HSE run on La3YTe4F4 (P2/m) finished: ΔHf = -2.80 eV per atom
DFT-LDA run on β-titanium tribromide, at 3 GPa finished: maximum local spin moment = 0.000 μB
r²SCAN run on TiPdIn (No. 194), same cell size and shape as TiPdAl finished: out-of-plane (c-axis) ρλ product = 4.783 10⁻¹⁶ Ω m²
SevenNet-0 (machine-learned potential) run on ordered Hg₀.₈Zn₀.₂S (No. 119), same cell size and shape as Cd₄ZnS₅ (remark: without LO-TO splitting) finished: highest phonon wavenumber at q = 0 (without LO–TO splitting) = 273 cm-1
MACE-MPA-0 (machine-learned potential) run on Sr₃CaHg₂Ge₂ (No. 115) (remark: doubtful) finished: ΔH_mix relative to Sr₂HgGe (Fm3̄m) and Ca₂HgGe (Fm3̄m) = 8.856 meV per atom
DFT-LDA run on Ti₂N₂O (No. 139) (remark: doubtful) finished: hole eff. mass (directional harmonic avg.) = 0.506 m_0
GGA-PBEsol run on Y₆InBiC₂ (No. 225) finished: V/N = 22.9 Å³/atom
r2SCAN-L run on TaMoIr10 (C2/m) finished: density of states within about 0.4 eV of the Fermi energy = 0.696 states/eV per atom
MACE-MPA-0 (machine-learned potential) run on Ti2GeO (R3m) (remark: doubtful: it relaxed to a cell whose proportions differ from the given one's by over 8%) finished: ΔHf = -1.44 eV per atom
GGA-PBEsol run on CoCu₂ (No. 189) (remark: without LO-TO splitting) finished: highest phonon wavenumber at q = 0 (without LO–TO splitting) = 273 cm-1
r2SCAN+rVV10 run on SnPbBe₂SeTe₃ (No. 6) finished: V/N = 27.6 Å³/atom
HISS run on TaVC₂ (No. 123) finished: density of states within about 0.4 eV of the Fermi energy = 0.362 states/eV per atom, Γ-point frequency of the computational cell's topmost phonon branch = 745.0 cm-1, ΔH_mix relative to TaC (Fm3̄m) and VC (Fm3̄m) = 86.44 meV per atom
MS1 run on ordered CdS₀.₅Se₀.₅ (No. 160), (0001) plane strained biaxially by -3% finished: calculated direct gap Eg,dir = 1.009 eV
optPBE-vdW run on BeHgS₂ (No. 26) finished: calculated bandgap = 1.02 eV
GGA-PBEsol run on ScZr₂PdCu₂Al₃ (No. 38) finished: softest optical mode frequency at q = 0 (negative if unstable) = 127.6 cm-1, electron-phonon coupling parameter = 0.388, electron mean free path at 300 K = 3.759 nm
HSE run on aluminium sulfide (No. 109) finished: calculated bandgap = 4.23 eV; vs measured: Al2S3 (P61): band gap = 4.1 eV
r²SCAN run on Mg2CdZnTe2Se2 (Pmm2) finished: electron effective mass m* = 0.17 m_0
r²SCAN run on Sr₂LaNbO₆ (No. 225) finished: V/N = 15.9 Å³/atom
r²SCAN run on TaPd₂ (No. 71) finished: V/N = 15.5 Å³/atom; vs measured: volume = 15.36 Å³/atom (diffraction)
GGA-PBEsol run on SnHgS₂ (No. 164) finished: V/N = 25.1 Å³/atom
GGA-PBEsol run on Ti₂NbAl₃ (No. 164) finished: ΔHf = -0.28 eV per atom
HSE run on CsNaIn2Si2 (P4mm) finished: V/N = 30.9 Å³/atom
r²SCAN run on BaTaNbO₆ (No. 8), under uniaxial strain of -0.75% in the [001] direction finished: V/N = 15.6 Å³/atom
PET-MAD-S 1.6 (machine-learned potential) run on Zr₆Ti₄AgAu (No. 139) finished: incompressibility = 92 GPa